Q: What does MS2 give for C40 NbSi2 (P6222)?
A: The volume per atom is 14.5 Å3/atom.
Measurements on it find a volume of 14.60 Å³/atom (diffraction).